Simulation summary

* TlHgInCl4 in C2/m, #12: r2SCAN+rVV10 principal component of the electric field gradient at the mercury site -2.29 ×10²¹ V/m², η of the EFG at Hg 0.10, magnitude of CQ(Hg) 21.5 MHz, maximum mercury nuclear quadrupole resonance (NQR) frequency 10.7 MHz
* BaAg2GeS4 in I-42m, #121: GW (G0W0@r2SCAN) calculated energy gap 1.98 eV; vs experimental value: band gap = 2.02 eV (powder, UV-Vis-NIR diffuse reflectance)
* PbBi4Te7 in P-3m1, #164, holes in the valence band: r2SCAN + SOC (remark: The undoped crystal's own electrons and holes change the coefficient by 10 μV/K or more up to 10¹⁹ per cm³ at 300 K, up to 10²⁰ at 600 K and up to 10²⁰ at 900 K, and the second set's often at heavier doping and lower temperature too. Those values hang on the gap, and on giving electrons and holes the same relaxation time. r2SCAN usually makes a gap too narrow. HSE06 gives these bands a gap of 0.07 eV) Seebeck coefficient α for a doping density of 1e+18/cm³ at 900 K 8 μV/K, Seebeck coefficient α for a doping density of 1e+19/cm³ at 900 K 27 μV/K
* Ba3SiO in Imma, #74: HSE06 + SOC Seebeck coefficient at zero doping and 300 K with 1/τ(E) ∝ DOS(E) -54 μV/K, Seebeck coefficient at zero doping and 600 K with 1/τ(E) ∝ DOS(E) 3 μV/K, Seebeck coefficient at zero doping and 900 K with 1/τ(E) ∝ DOS(E) -18 μV/K
* BaCO3 in Pmmn, S on O's site, site 4e at 0.25 0.55 0.63, in the growth that favours it most: r2SCAN with HSE06 band edges (remark: further charges may be stable) defect formation energy of the +1 charge state for EF at the valence band edge 0.49 eV, defect formation energy of the 0 charge state for EF at the valence band edge 1.39 eV
* Ni2Pt6Ga in C2/m, #12: r2SCAN + SOC nickel orbital moment m_orb for the [0.17 0 1] spin direction 0.025 μB, nickel orbital moment m_orb for the [1 0 0.09] spin direction 0.021 μB
* WCoPt2 in I4/mmm, #139: r2SCAN meta-GGA principal component of the electric field gradient at the platinum site -3.46 ×10²¹ V/m², η of the EFG at Pt 0.43
* Fe(SO4)2 in C2/m, #12: r2SCAN + SOC iron orbital moment m_orb for the [0.47 0 1] spin direction 0.008 μB, orbital magnetic moment of iron with spins along the b axis 0.019 μB